DFT results

1. T-lanthanum cuprate (I4/mmm, No. 139), uniaxial [001] strain of -1%: PBEsol mean atomic volume 13.1 Å3/atom [measured: unstrained La2CuO4 (Cmce): volume = 13.58 Å³/atom (diffraction)]
2. Al3BSb4 (P-43m, No. 215), uniaxial [001] strain of -1%: PBE mass density 4.474 g cm⁻³, avg. NN distance rNN 2.486 Å, minimum distance from Sb to its nearest neighbors 2.373 Å, maximum first-shell Sb–neighbour separation r_max 2.678 Å, average transverse strain 0.331 %
3. alpha-quartz silica (P3221, No. 154): GW (G0W0@PBE) calculated energy gap 8.83 eV [measured: band gap = 8.9 eV (hexagonal, direct)]
4. Cd2SSe (R3m, No. 160): PBE+D3(BJ) arithmetic mean of the Voigt and Reuss shear moduli 14.76 GPa, modulus of elasticity (Hill average) 40.60 GPa, c11 79.21 GPa, c12 43.94 GPa, c13 39.39 GPa
5. hafnium zirconium titanium oxide (HfZr2TiO8) (I-4, No. 82), under biaxial strain of +1.5% in the (110) plane, other dimensions fixed: RPBE calculated energy gap 3.31 eV
6. lithium indium fluoride (LiInF4) (R-3m, No. 166): HSE06@PBE calculated minimum direct band gap 6.252 eV
7. manganese telluride (MnTe) (I-4m2, No. 119), under 3 GPa: r²SCAN maximum local spin moment 4.202 μ_B [measured: MnTe (NiAs type, P63/mmc) at ambient pressure: ordered moment = 5 μB (for Mn)]
8. GeSSe (C2/m, No. 12): LDA mean atomic volume 20.1 Å3/atom